{"formula": "VO2(M1)", "sg": "P21/c", "xc": "r2SCAN+U", "compression modulus [GPa]": 197, "lab value": "bulk modulus = 213 GPa (monoclinic M1, 300 K, high-pressure powder XRD)"}
{"formula": "Li4Cu3Ni3Te2O16", "sg": "Cm", "xc": "r2SCAN meta-GGA", "remark": "the magnetic order is undecided", "highest magnetic moment on any atom [μ_B]": 0.88, "spontaneous magnetization [T]": 0.13, "modulus of the electron spin polarization P(EF) [%]": 96, "energy gain of the FM state over the most stable alternative spin configuration [meV per magnetic atom]": -2}
{"formula": "SiSe", "sg": "Pnma", "xc": "r2SCAN+rVV10", "calculated energy gap [eV]": 0.14}
{"formula": "YB3O6", "sg": "C2", "case": "(111) surface", "xc": "r2SCAN meta-GGA", "surface formation energy [J/m²]": 0.73}
{"formula": "Mg2Si5N8", "sg": "Cc", "xc": "r2SCAN, averaged at 300 K, over all directions", "average hole effective mass [m₀]": 2.67}
{"formula": "(101)-oriented In2SiSe surface", "sg": "I-42d", "xc": "r2SCAN+rVV10", "surface formation energy [J/m²]": 0.78}
{"formula": "La12Y11GaO24(O2)12", "sg": "Cm", "xc": "r2SCAN meta-GGA", "magnetic moment [μB per atom]": 0.00}
{"formula": "(10-10)-oriented YbMn2Sb2 surface", "sg": "P-3m1", "xc": "r2SCAN meta-GGA", "work function [eV]": 3.24}
{"formula": "Zn2SiTe4", "sg": "I-4", "xc": "r2SCAN+rVV10", "volume per atom [A^3/atom]": 29.1}
{"formula": "Cu18Sc17MoO36", "sg": "P-3m1", "xc": "r2SCANh", "calculated energy gap [eV]": 2.71}
{"formula": "Ni2O(PO4)", "sg": "I41/amd", "xc": "r2SCAN+U", "ΔEf [eV/atom]": -1.75}
{"formula": "FeIn(BO3)2", "sg": "R-3", "case": "start: r²SCAN", "xc": "G₀W₀@r2SCAN", "G₀W₀(r²SCAN) bandgap [eV]": 3.87, "smallest same-spin direct gap from G0W0 on top of r²SCAN [eV]": 3.87, "splitting between majority- and minority-spin conduction band minima in r²SCAN-based G0W0 [eV]": 0.00, "exchange splitting of the valence band maximum from G₀W₀ on top of r²SCAN [eV]": 0.00}
{"formula": "sodalite-type Sr4Al6O12Te", "xc": "r2SCAN+U, at the ground state's structure", "estimated EC − E_5d(Ce³⁺) [eV]": 0.25}
{"formula": "Ca3TeO6", "sg": "R-3", "xc": "r2SCAN+rVV10", "magnetic moment [μB per atom]": 0.00}
{"formula": "Ba24CrSi7O40", "sg": "I-4m2", "xc": "r2SCAN meta-GGA", "remark": "the magnetic order is undecided", "magnetic moment [μB per atom]": 0.03}
{"formula": "rock-salt BaO", "sg": "Fm-3m", "xc": "the study of doping limits (r2SCAN, against HSE06's band edges)", "p-type Fermi level limit above Ev [eV]": 0.30, "n-type doping limit below the conduction band minimum [eV]": -0.73}